{"formula": "ordered Ga0.5Al0.5P", "sg": "P3m1, #156", "xc": "PBEsol", "G_Hill [GPa]": 47.74, "E_VRH [GPa]": 120.8, "elastic stiffness constant C11 [GPa]": 155.8, "elastic stiffness constant C12 [GPa]": 57.02, "elastic stiffness constant C13 [GPa]": 41.01}
{"formula": "Al4Ca", "sg": "I4/mmm, #139", "xc": "WC", "density of states within about 0.2 eV of the Fermi energy [states/eV per atom]": 0.308}
{"formula": "CdAu", "sg": "Pnma, #62", "case": "at the lattice parameters of AuGa", "xc": "LDA", "density of states within about 0.2 eV of the Fermi energy [states/eV per atom]": 0.286}
{"formula": "Ba2BiSbO6", "sg": "C2/m", "case": "+3% uniaxial strain along [100], other dimensions held", "xc": "PBEsol", "lowest ω_opt(Γ) (< 0 if imaginary) [cm-1]": -31.31, "mean high-frequency relative permittivity": 5.588, "orientationally averaged refractive index in the long-wavelength limit": 2.364}
{"formula": "wurtzite CdS", "sg": "P63mc", "case": "+2% uniaxial strain along [0001]", "xc": "LC-ωPBE", "calculated direct band gap [eV]": 6.981, "experiment": "unstrained CdS (P63mc): band gap 2.42 eV (bulk)"}
{"formula": "MgTl2SiTe4", "sg": "I-42m", "xc": "TASK", "orientationally averaged effective hole mass (harmonic average) [m_e]": 0.627}
{"formula": "W2ZrS5Se", "sg": "Cm, #8", "xc": "r²SCAN+rVV10", "lowest ω_opt(Γ) (< 0 if imaginary) [cm-1]": 58.52}
{"formula": "AlGaCu4TiSc", "sg": "P4/mmm, #123", "xc": "LAK", "formation energy per atom [eV per atom]": -0.34}
{"formula": "Ba4PBiO", "sg": "I4mm, #107", "xc": "vdW-DF-cx", "lowest ω_opt(Γ) (< 0 if imaginary) [cm-1]": 33.18}
{"formula": "Ag2MgGeS4", "sg": "I-4, #82", "xc": "r²SCAN", "V/N [Å3/atom]": 22.4}
{"formula": "Al3Rh", "sg": "Cmcm, #63", "case": "at the lattice parameters of AgAl3", "xc": "LDA", "density of states within about 0.2 eV of the Fermi energy [states/eV per atom]": 0.437}
{"formula": "M-TaYO4", "case": "+1% uniaxial deformation along [100]", "xc": "r²SCAN+SOC", "V/N [Å3/atom]": 12.3, "experiment": "unstrained TaYO4 (P2/c): volume 12.22 Å³/atom (diffraction)"}